Computed values

PET-OMat-S (machine-learned potential) predicts that Pd3Ge2 (palladium germanide) [P-6m2, #187] has a stiffness matrix element C11 of 157.7 GPa, a stiffness matrix element C12 of 151.7 GPa, a stiffness matrix element C13 of 104.4 GPa, a stiffness matrix element C33 of 171.5 GPa and a stiffness matrix element C44 of -28.81 GPa.
SevenNet-l3i5 (machine-learned potential) gives BaAl2TiO6 [P4/mmm] a stiffness matrix element C11 of 262.0 GPa, a stiffness matrix element C12 of 177.3 GPa, a stiffness matrix element C13 of 102.6 GPa, a stiffness matrix element C33 of 349.3 GPa and a stiffness matrix element C44 of -168.2 GPa.
PBE gives AgLi6BiO6 (silver lithium bismuth oxide) [R-3m, #166] (remark: doubtful: the cell is unstable against strain in DFT) a stiffness matrix element C11 of 116.1 GPa, a stiffness matrix element C12 of 75.66 GPa, a stiffness matrix element C13 of 56.02 GPa, a stiffness matrix element C33 of 160.2 GPa and a stiffness matrix element C44 of 26.19 GPa.
MACE-MPA-0+D3(BJ) (machine-learned potential) gives KNbSe3 [R3m] a stiffness matrix element C11 of 52.37 GPa, a stiffness matrix element C12 of 38.27 GPa, a stiffness matrix element C13 of 28.74 GPa, a stiffness matrix element C33 of 53.11 GPa and a stiffness matrix element C44 of 0.02 GPa.
PET-OMat-S (machine-learned potential) predicts that intermetallic CuCoNi2 [F-43m, #216] (remark: doubtful: the cell is unstable against strain in DFT) has a stiffness matrix element C11 of 169.2 GPa, a stiffness matrix element C12 of 192.0 GPa and a stiffness matrix element C44 of 137.2 GPa.
Experimentally, Pt (Fm-3m) has a C11 of 347 GPa (fcc). PBE gives platinum (Pt) [Fm-3m, #225] (remark: doubtful) a stiffness matrix element C11 of 312.9 GPa.
optB86b-vdW gives bcc elemental lead (remark: doubtful: the cell is unstable against strain in DFT) a stiffness matrix element C11 of 28.38 GPa, a stiffness matrix element C12 of 50.78 GPa and a stiffness matrix element C44 of 19.68 GPa.
SevenNet-l3i5 (machine-learned potential) gives Co2PdGe (cobalt palladium germanide) [Fm-3m, #225] a stiffness matrix element C11 of 221.2 GPa, a stiffness matrix element C12 of 225.1 GPa and a stiffness matrix element C44 of 42.08 GPa.
PBE gives zirconium disulphide (ZrS2) [Fm-3m, #225] a stiffness matrix element C11 of 210.6 GPa, a stiffness matrix element C12 of 50.59 GPa and a stiffness matrix element C44 of -3.84 GPa.
CHGNet 0.3.0 (machine-learned potential) gives bcc arsenic a stiffness matrix element C11 of 49.02 GPa, a stiffness matrix element C12 of 30.99 GPa and a stiffness matrix element C44 of -10.45 GPa.
Experiment gives Se (P3121) a C11 of 18.7 GPa (hexagonal, single crystal, 300 K), a C12 of 7.1 GPa (hexagonal, single crystal, 300 K), a C13 of 26.2 GPa (hexagonal, single crystal, 300 K), a C33 of 74.1 GPa and a C44 of 14.9 GPa (hexagonal, single crystal, 300 K). PET-OMAD-S+D3(BJ) (machine-learned potential) gives elemental selenium (Se) [P3121, #152] a stiffness matrix element C11 of 51.72 GPa, a stiffness matrix element C12 of 29.01 GPa, a stiffness matrix element C13 of 36.19 GPa, a stiffness matrix element C33 of 90.91 GPa and a stiffness matrix element C44 of 46.50 GPa.
PET-MAD-S 1.6 (machine-learned potential) predicts that intermetallic CdMgAuSn [F-43m, #216] has a stiffness matrix element C11 of 32.62 GPa, a stiffness matrix element C12 of 67.10 GPa and a stiffness matrix element C44 of -20.74 GPa.
PET-MAD-S 1.6 (machine-learned potential) gives BaAg4PSb [R3m] a stiffness matrix element C11 of 97.23 GPa, a stiffness matrix element C12 of 54.81 GPa, a stiffness matrix element C13 of 30.39 GPa, a stiffness matrix element C33 of 85.96 GPa and a stiffness matrix element C44 of -26.59 GPa.
PET-OMat-S (machine-learned potential) gives MgCuBiBr (magnesium copper bismuth bromide) [P4/mmm, #123] a stiffness matrix element C11 of 27.42 GPa, a stiffness matrix element C12 of 44.97 GPa, a stiffness matrix element C13 of 19.42 GPa, a stiffness matrix element C33 of 117.0 GPa and a stiffness matrix element C44 of 10.52 GPa.
PET-OMAD-S+D3(BJ) (machine-learned potential) gives Au5HI4 [I4/mmm, #139] (remark: doubtful: the cell is unstable against strain in DFT) a stiffness matrix element C11 of 17.72 GPa, a stiffness matrix element C12 of 24.49 GPa, a stiffness matrix element C13 of 26.81 GPa, a stiffness matrix element C33 of 82.59 GPa and a stiffness matrix element C44 of -2.40 GPa.
CHGNet 0.3.0 (machine-learned potential) gives intermetallic MnAu [Pm-3m, #221] (in the MnZn lattice) a stiffness matrix element C11 of 261.2 GPa, a stiffness matrix element C12 of 272.6 GPa and a stiffness matrix element C44 of 91.08 GPa.
PBEsol gives copper monoxide (CuO) [P42/mnm, #136] (remark: doubtful: the cell is unstable against strain in DFT) a stiffness matrix element C11 of 172.7 GPa, a stiffness matrix element C12 of 140.3 GPa, a stiffness matrix element C13 of 133.4 GPa, a stiffness matrix element C33 of 174.7 GPa and a stiffness matrix element C44 of -169.1 GPa.
rev-vdW-DF2 predicts that NaPO3 [R3m] (remark: doubtful: the cell is unstable against strain in DFT) has a stiffness matrix element C11 of 41.07 GPa, a stiffness matrix element C12 of 20.23 GPa, a stiffness matrix element C13 of 0.73 GPa, a stiffness matrix element C33 of 33.23 GPa and a stiffness matrix element C44 of -7.92 GPa.
PET-OMat-S (machine-learned potential) predicts that MnRu3 [R-3m] (remark: not the ground state) has a stiffness matrix element C11 of 311.9 GPa, a stiffness matrix element C12 of 193.2 GPa, a stiffness matrix element C13 of 112.2 GPa, a stiffness matrix element C33 of 369.8 GPa and a stiffness matrix element C44 of 1.63 GPa.
vdW-DF-cx predicts that face-centered cubic columbium (remark: doubtful: the cell is unstable against strain in DFT) has a stiffness matrix element C11 of -26.23 GPa, a stiffness matrix element C12 of 280.4 GPa and a stiffness matrix element C44 of -66.31 GPa.
SevenNet-l3i5 (machine-learned potential) gives nickel monosilicide (NiSi) [Pm-3m, #221] (in the NiAl lattice) a stiffness matrix element C11 of 106.4 GPa, a stiffness matrix element C12 of 137.4 GPa and a stiffness matrix element C44 of 24.56 GPa.
PET-OMat-S+D3(BJ) (machine-learned potential) gives Ga3NSe3 [P-62m] a stiffness matrix element C11 of 14.15 GPa, a stiffness matrix element C12 of 6.33 GPa, a stiffness matrix element C13 of -1.16 GPa, a stiffness matrix element C33 of 115.8 GPa and a stiffness matrix element C44 of -34.40 GPa.
SevenNet-0 (machine-learned potential) gives intermetallic NbNi [P-6m2, #187] a stiffness matrix element C11 of 148.8 GPa, a stiffness matrix element C12 of 187.0 GPa, a stiffness matrix element C13 of 121.2 GPa, a stiffness matrix element C33 of 211.9 GPa and a stiffness matrix element C44 of 46.90 GPa.
PET-OMat-S (machine-learned potential) predicts that TiVO4 (titanium vanadium oxide) [I-4m2, #119] has a stiffness matrix element C11 of 103.8 GPa, a stiffness matrix element C12 of 333.4 GPa, a stiffness matrix element C13 of 127.8 GPa, a stiffness matrix element C33 of 188.6 GPa and a stiffness matrix element C44 of 42.18 GPa.